strontiofluorite (SrF₂); GGA-PBE (remark: without LO-TO splitting); maximum zone-center phonon frequency (no LO-TO splitting) 271 cm⁻¹; vs measured: highest zone-centre phonon 383 cm⁻¹ (fluorite, 300 K)
rhombohedral GaP (gallium phosphide) (space group R3̄m, no. 166), +2.4% equibiaxial strain in (0001); GGA-PBEsol (remark: without LO-TO splitting); maximum zone-center phonon frequency (no LO-TO splitting) 450 cm⁻¹; vs measured: unstrained GaP (zinc blende, F-43m): highest zone-centre phonon 367 cm⁻¹ (Raman spectroscopy)
CuCoNi2Al4 (space group Pmmm); PET-OMat-S (machine-learned potential) (remark: without LO-TO splitting); maximum zone-center phonon frequency (no LO-TO splitting) 359 cm⁻¹
tetragonal AgAu₂N (silver gold nitride) (space group P4/mmm, no. 123), -0.5% equibiaxial strain in (001); GGA-PBEsol (remark: without LO-TO splitting); maximum zone-center phonon frequency (no LO-TO splitting) 531 cm⁻¹
sodalite-type MgO, -1% equibiaxial strain in (001); GGA-PBE (remark: without LO-TO splitting); maximum zone-center phonon frequency (no LO-TO splitting) 689 cm⁻¹; vs measured: unstrained MgO (rocksalt, Fm-3m): highest zone-centre phonon 401 cm⁻¹ (powder, IR absorption)
1T-PtSe2 (space group P-3m1), +2% biaxial strain in the (0001) plane, other dimensions held; PBE+D3(BJ) (remark: without LO-TO splitting); maximum zone-center phonon frequency (no LO-TO splitting) 210 cm⁻¹
orthorhombic RuPtCu₂Al₈ intermetallic (space group C222, no. 21); PET-MAD-S 1.6 (machine-learned potential) (remark: without LO-TO splitting); maximum zone-center phonon frequency (no LO-TO splitting) 353 cm⁻¹
hexagonal ordered TiSi₀.₅Ge₀.₅ (space group P6̄m2, no. 187); GGA-PBEsol (remark: without LO-TO splitting); maximum zone-center phonon frequency (no LO-TO splitting) 409 cm⁻¹
tetragonal ordered Si₀.₅Ge₀.₂₅Sn₀.₂₅ (space group P4̄m2, no. 115), -3% strain along the [001] axis, no transverse cell relaxation; DFT-LDA (remark: without LO-TO splitting); maximum zone-center phonon frequency (no LO-TO splitting) 381 cm⁻¹
tetragonal ordered Zr₀.₅Hf₀.₅O₂ (space group I4̄m2, no. 119), +1.5% equibiaxial strain in (001); GGA-PBEsol (remark: without LO-TO splitting); maximum zone-center phonon frequency (no LO-TO splitting) 599 cm⁻¹
trigonal ZrSi₄C₅ (space group P3m1, no. 156); MACE-MPA-0 (machine-learned potential) (remark: without LO-TO splitting); maximum zone-center phonon frequency (no LO-TO splitting) 815 cm⁻¹
8H-SiC (space group P63mc), +3% biaxial strain in the (0001) plane, other dimensions held; GGA-PBEsol (remark: without LO-TO splitting); maximum zone-center phonon frequency (no LO-TO splitting) 906 cm⁻¹; vs measured: unstrained SiC (3-layer polytype, F-43m): highest zone-centre phonon 795 cm⁻¹ (Raman)